With MACE-MPA-0 (machine-learned potential), we obtain for LaBi2Pb [P4/mmm] a V/N of 31.6 Å³/atom.
Calculations on In3PAs2 [Imm2] with PET-OMat-S (machine-learned potential) yield a V/N of 28.5 Å³/atom.
Calculations on Zr2NbMoC4 [C2/m] with DFT-PBE yield a V/N of 11.8 Å³/atom.
Calculations on Al2GaP2As [Imm2] with PET-OMAD-S (machine-learned potential) yield a V/N of 21.1 Å³/atom.
Experiment gives CdTe (F-43m) a volume of 34.01 Å³/atom (diffraction). With Stillinger-Weber (force field), we obtain for zinc-blende CdTe [F-43m] a V/N of 34.4 Å³/atom.
With MACE-MPA-0 (machine-learned potential), we obtain for Pd3Pt2NiGe3 [Pm] a V/N of 15.0 Å³/atom.
Calculations on Pb4SnS5 [I4/mmm] with DFT-PBE yield a V/N of 26.7 Å³/atom.
When K3B2Ta3O12 (P-62m) is measured, the volume is 13.02 Å³/atom (diffraction). With MACE-MPA-0 (machine-learned potential), we obtain for K3B2Ta3O12 [P-62m] a V/N of 13.5 Å³/atom.
With SevenNet-0 (machine-learned potential), we obtain for In2AlP3 [I-4m2] a V/N of 24.4 Å³/atom.
Calculations on K2Ba3SrCa2 [R3m] with DFT-PBE yield a V/N of 58.5 Å³/atom.
With DFT-r2SCAN, we obtain for HfThSi2O8 [I-4m2] a V/N of 12.1 Å³/atom.
Measurements on Cu2MnSn (Fm-3m) find a volume of 14.72 Å³/atom (diffraction). With DFT-PBEsol, we obtain for Cu2MnSn [Cmcm] a V/N of 14.2 Å³/atom.
With GFN1-xTB (tight binding), we obtain for SnSi3 [Fmm2] a V/N of 25.4 Å³/atom.
Experimentally, SbBr3 (P212121) has a volume of 34.39 Å³/atom (diffraction). With PBE+D3(BJ), we obtain for antimony tribromide [C2/m] a V/N of 33.9 Å³/atom.
With PET-MAD-S 1.6 (machine-learned potential), we obtain for ZnCd3Se2STe [Pm] a V/N of 27.7 Å³/atom.
With DFT-r2SCAN, we obtain for KCdSb [P4/nmm] a V/N of 32.2 Å³/atom.